Calculated properties

formula; symmetry; system; theory; remark; result; experimental value
low quartz (silicon(IV) oxide); -; ε_biax = +3.6% in the (0001) plane; LDA; -; "orientationally averaged electronic relative permittivity εr,∞ 2.408; static refractive index n(0) averaged over directions 1.552; Δn (ne − no) -0.003"; "unstrained SiO2 (quartz, P3121): refractive index = 1.544 (optical frequencies), size of the birefringence = 0.009 (approximate value); unstrained SiO2 (α-quartz, P3121): electronic permittivity = 2.4"
CsBa2PBr2; P-6m2, no. 187; -; LDA; doubtful; "orientationally averaged electronic relative permittivity εr,∞ 5.205; static refractive index n(0) averaged over directions 2.281"; -
InGaAlN3; P3m1; -; PBE; doubtful; "orientationally averaged electronic relative permittivity εr,∞ 7.034; static refractive index n(0) averaged over directions 2.652"; -
AlBN2; P3m1, no. 156; ε_biax = -2.4% in the (0001) plane; PBE; -; orientationally averaged electronic relative permittivity εr,∞ 4.912; -
HfZrS4; P2/m; +2.25% shear strain between [010] and [100]; PBE+D3(BJ); doubtful; "orientationally averaged electronic relative permittivity εr,∞ 9.632; static refractive index n(0) averaged over directions 3.103"; -
rock-salt lithium hydride; -; uniaxial [111] strain of +2%, laterally clamped; LDA; -; orientationally averaged electronic relative permittivity εr,∞ 4.957; unstrained LiH (Fm-3m): electronic permittivity = 3.61
ZrSi2N4; R3m, no. 160; ε_biax = +3.6% in the (0001) plane; r²SCAN; -; "orientationally averaged electronic relative permittivity εr,∞ 6.827; static refractive index n(0) averaged over directions 2.613; Δn (ne − no) 0.040"; -
Sr4As2O; I4/mmm; +3% uniaxial strain along [110]; PBEsol; doubtful; orientationally averaged electronic relative permittivity εr,∞ 8.650; -
BaCdPF; P4/nmm, no. 129; ε_biax = +1.5% in the (001) plane; LDA; doubtful; "orientationally averaged electronic relative permittivity εr,∞ 7.817; static refractive index n(0) averaged over directions 2.796"; -
MgZn4O5; R-3m, no. 166; -; PBE; doubtful; "orientationally averaged electronic relative permittivity εr,∞ 4.912; static refractive index n(0) averaged over directions 2.216"; -
Cu3TeS3Cl; R3m, no. 160; +3% equibiaxial strain in (0001), other strain components zero; PBEsol; doubtful; "orientationally averaged electronic relative permittivity εr,∞ 11.24; static refractive index n(0) averaged over directions 3.353"; -
Al3InAs4; P-43m, no. 215; -; PBE; doubtful; "orientationally averaged electronic relative permittivity εr,∞ 10.73; static refractive index n(0) averaged over directions 3.276"; -
InAlN2; P3m1, no. 156; -; PBE; doubtful; "orientationally averaged electronic relative permittivity εr,∞ 7.276; static refractive index n(0) averaged over directions 2.697"; -
Mo2SSe3; P3m1, no. 156; +1.5% equibiaxial strain in (0001), other strain components zero; PBE+D3(BJ); doubtful; "orientationally averaged electronic relative permittivity εr,∞ 14.12; static refractive index n(0) averaged over directions 3.758"; -
cubic zinc monosulfide; -; -; PBE; -; "orientationally averaged electronic relative permittivity εr,∞ 5.948; static refractive index n(0) averaged over directions 2.439; Δn (ne − no) 0.000"; "electronic permittivity = 5.13, refractive index = 2.3 (cubic, at 1060 nm, 298 K); ZnS (wurtzite, P63mc): size of the birefringence = 0.004 (single crystal, at 1400 nm)"
Ga2Al2SbAs3; P-4m2, no. 115; -; PBEsol; doubtful; "orientationally averaged electronic relative permittivity εr,∞ 13.60; static refractive index n(0) averaged over directions 3.688"; -
rock-salt magnesium monoxide; -; -; PBE; -; "orientationally averaged electronic relative permittivity εr,∞ 3.164; static refractive index n(0) averaged over directions 1.779; Δn (ne − no) 0.000"; electronic permittivity = 2.95 (table mostly at 300 K), refractive index = 1.7 (at 2200 nm, 298 K)
strontium titanium trioxide; P4mm, no. 99; under 6 GPa pressure; PBE; -; "orientationally averaged electronic relative permittivity εr,∞ 6.163; static refractive index n(0) averaged over directions 2.482; Δn (ne − no) 0.000"; "SrTiO3 (cubic, Pm-3m) at ambient pressure: refractive index = 2.409 (at 589 nm, synthetic); SrTiO3 (perovskite, Pm-3m) at ambient pressure: electronic permittivity = 5.2; SrTiO3 (phase not stated) at ambient pressure: size of the birefringence = 0.001 (single crystal, 99% 18O-substituted, ferroelectric, approximate low-temperature maximum, zero field, rotating analyzer)"
wurtzite gallium monophosphide; -; uniaxial [11-20] strain of +1%, laterally clamped; PBEsol; doubtful; "orientationally averaged electronic relative permittivity εr,∞ 10.43; static refractive index n(0) averaged over directions 3.229"; "unstrained GaP (sphalerite, F-43m): refractive index = 3.37; unstrained GaP (zincblende, F-43m): electronic permittivity = 9.04"
Cs2LiBiBr6; Fm-3m, no. 225; -1% [111] uniaxial strain; PBEsol; -; "orientationally averaged electronic relative permittivity εr,∞ 4.014; static refractive index n(0) averaged over directions 2.003; Δn (ne − no) 0.002"; -
diindium trioxide; P-3m1, no. 164; -; PBEsol; doubtful; "orientationally averaged electronic relative permittivity εr,∞ 6.300; static refractive index n(0) averaged over directions 2.510"; "In2O3 (Ia-3): refractive index = 2.05 (298 K, at photon energy near the band gap); In2O3 (bixbyite, Ia-3): electronic permittivity = 4.6"
wurtzite beryllium telluride; -; ε_biax = -2.25% in the (0001) plane; r²SCAN; -; orientationally averaged electronic relative permittivity εr,∞ 6.995; unstrained BeTe (zinc blende, F-43m): electronic permittivity = 7 (298 K, infrared reflection)
coccinite (mercury diiodide); -; ε_biax = -2.4% in the (001) plane; PBE+D3(BJ); doubtful; "orientationally averaged electronic relative permittivity εr,∞ 6.291; static refractive index n(0) averaged over directions 2.508"; unstrained HgI2 (P42/nmc): refractive index = 2.45 (at 589 nm, lower of two listed values)
ThZr2O6; P-31m; -; PBEsol; -; "orientationally averaged electronic relative permittivity εr,∞ 4.745; static refractive index n(0) averaged over directions 2.178; Δn (ne − no) -0.146"; -
GaAl4PAs4; R3m, no. 160; ε_biax = +1% in the (0001) plane; PBE; doubtful; "orientationally averaged electronic relative permittivity εr,∞ 10.06; static refractive index n(0) averaged over directions 3.172"; -
HfSiC2; P3m1, no. 156; ε_biax = -0.5% in the (11-20) plane; PBE; doubtful; "orientationally averaged electronic relative permittivity εr,∞ 13.37; static refractive index n(0) averaged over directions 3.656"; -
MgCd2ZnSe4; Amm2; -3.6% uniaxial strain along [100], other dimensions held; PBEsol; doubtful; "orientationally averaged electronic relative permittivity εr,∞ 6.908; static refractive index n(0) averaged over directions 2.628"; -
barium disulfide; I4/mmm, no. 139; -; PBEsol; doubtful; "orientationally averaged electronic relative permittivity εr,∞ 5.096; static refractive index n(0) averaged over directions 2.257"; -
YCd2InO5; P63/mmc, no. 194; -; PBEsol; doubtful; "orientationally averaged electronic relative permittivity εr,∞ 5.101; static refractive index n(0) averaged over directions 2.259"; -
zinc-blende GaN; F-43m; +0.8% biaxial strain in the (001) plane; LDA; -; orientationally averaged electronic relative permittivity εr,∞ 5.939; unstrained GaN (zinc blende, F-43m): electronic permittivity = 5.35 (single crystal, 300 K)
CdHg2Te3; C2, no. 5; -1.5% [100] uniaxial strain; PBE; doubtful; "orientationally averaged electronic relative permittivity εr,∞ 11.49; static refractive index n(0) averaged over directions 3.389"; -
aluminum(III) oxide; R-3, no. 148; ε_biax = -4.5% in the (0001) plane; PBEsol; -; "orientationally averaged electronic relative permittivity εr,∞ 3.122; static refractive index n(0) averaged over directions 1.767; Δn (ne − no) -0.007"; "unstrained Al2O3 (phase not stated): size of the birefringence = 0.008; unstrained Al2O3 (sapphire, R-3c): electronic permittivity = 3.071 (single crystal, extrapolated from visible refractive index, refractive index dispersion), refractive index = 1.765 (at 643 nm)"